DFT results

Crystal & Space group & Case & Functional & Remark & Result & measured \\
\hline
molybdenum diselenide & - & nanosheet, in the MoS2 lattice & DFT (PBEsol) & without LO-TO splitting & maximum zone-center phonon frequency (no LO-TO splitting) 363 cm-1 & - \\
Cs2ScAgCl6 & P4/mmm & - & DFT (PBEsol) & - & enthalpy of formation -1.83 eV per atom & - \\
LiScBi2O7 & C2 & - & DFT (r2SCAN) & - & CBM effective mass 0.51 m_e & - \\
Cd5ZnP2BiAs & Amm2 & (001) biaxial strain, ε = -1.5% & DFT (PBEsol) & - & longest Cd bond length in the first coordination shell 2.864 Å; strain along the (001) plane normal 0.752 % & - \\
monoclinic double perovskite Sr2NiTeO6 & - & - & DFT (PBEsol) & - & enthalpy of formation -1.93 eV per atom & - \\
ZrSiC2 & P63mc & - & DFT (PBE) & - & C13 114.7 GPa; C33 250.8 GPa; C44 20.88 GPa; Hill-averaged Poisson ratio 0.363; polycrystalline P-wave velocity 7.058 km s⁻¹; polycrystalline transverse sound velocity 3.277 km s⁻¹ & - \\
Nb2MoVSe8 & Pm & - & DFT (PBEsol) & doubtful & volumetric mass density 6.739 g/cc; average distance from each atom to its closest neighbor 2.492 Å; a 5.588 Å; unit-cell parameter b 3.325 Å; lattice parameter c 12.79 Å; conventional unit-cell parameter β 90.27 degrees & - \\
RhAl2 & P4/mmm & - & DFT (PBEsol) & - & lowest optical phonon frequency at Γ (imaginary shown as negative) 182.3 cm-1 & - \\
Cs4TiGeCl12 & R-3m & - & r²SCAN+D3(BJ) & doubtful & orientationally averaged effective hole mass (harmonic average) 2.002 m_e & - \\
LiMoSO & R3m & at 10 GPa & DFT (PBEsol) & - & electronic density of states near the Fermi level (within about 0.2 eV) 0.370 states/eV per atom; average vF 4.698 10⁵ m/s & - \\
hcp magnesium & - & - & DFT (PBEsol) & - & volume 22.4 Å³ per atom & volume 23.24 Å³/atom (diffraction) \\
Fe3CoNi8 & Pmmm & - & DFT-LDA & - & net magnetization 1.21 μB per atom & - \\
W2MoS4Se2 & - & sheet, +2% biaxial strain in its plane & GFN1-xTB (tight binding) & - & orientationally averaged effective hole mass (harmonic average) 1.118 m_e; strain-induced change in total energy 8.968 meV/atom; mean in-plane 2D stress (positive = tensile) 2.266 N/m & - \\
BiSbS2I2 & Pmn21 & +1% [100] uniaxial strain & PBE+D3(BJ) & - & longest Bi bond length in the first coordination shell 2.775 Å; mean transverse strain ε_trans -0.380 % & - \\
Mg2CdZnO4 & P4/mmm & +2% (110) biaxial strain, out-of-plane dimension fixed & HSE06@PBE & - & calculated band gap 1.65 eV & - \\
InTaS2Se2 & Pm & (100) biaxial strain, ε = +0.5% & PBE+D3(BJ) & - & longest Ta bond length in the first coordination shell 2.690 Å; strain along the (100) plane normal -0.125 % & - \\
Al3P2As & P3m1 & - & PBE+D3(BJ) & - & volume 21.1 Å³ per atom & - \\
epsilon-indium monoselenide & - & (0001) biaxial strain, ε = -3% & DFT-LDA & - & volume 27.2 Å³ per atom & - \\
t-tellurium & - & - & HSE06@PBE & - & calculated minimum direct band gap 0.557 eV & band gap 0.32 eV (hexagonal, electrical conductivity) \\
LaHfNO2 & Pmma & - & MACE-MPA-0+D3(BJ) (machine-learned potential) & - & volume 13.9 Å³ per atom & - \\
PZT 50/50 & P4/mmm & under 7.5 GPa & DFT-LDA & - & orientationally averaged effective hole mass (harmonic average) 0.400 m_e & - \\
YTi2Si2Sb & P4mm & under 2 GPa & AM05 & - & electronic density of states near the Fermi level (within about 0.2 eV) 0.884 states/eV per atom & - \\
SrCdAlSi2 & P3m1 & - & PW91 & doubtful: it includes the strain energy of another functional's geometry & enthalpy of formation -0.19 eV per atom & - \\
HgTe & F-43m & - & B3LYP & - & calculated minimum direct band gap 0.507 eV & band gap 0.0 eV (zincblende, 298 K, zero-gap, direct) \\
Mn3SeTe2 & Imm2 & - & DFT (PBEsol) & - & net magnetization 2.42 μB per atom & - \\
LiInTe2 & R3m & -1% biaxial strain in the (0001) plane & PET-OMat-S+D3(BJ) (machine-learned potential) & - & volume 31.3 Å³ per atom & - \\
Cu2FeNiO4 & P2/c & - & PBE+U & - & volume 11.5 Å³ per atom & - \\
BaSrTiSnO6 & Pmmm & at 2.5 GPa & DFT (r2SCAN) & doubtful & CBM effective mass 3.34 m_e & - \\
CdMnSe2 & R3m & - & DFT (PBEsol) & not the ground state & volume 26.6 Å³ per atom & - \\
La2FeAlO6 & P4/mmm & - & DFT (PBE) & doubtful & net magnetization 0.13 μB per atom & - \\
AgIn2Au & Cmmm & - & DFT-LDA & doubtful & electronic density of states near the Fermi level (within about 0.2 eV) 0.264 states/eV per atom; average vF 11.14 10⁵ m/s & - \\
HgSnN2 & P-6m2 & - & LAK & - & average vF 3.405 10⁵ m/s & - \\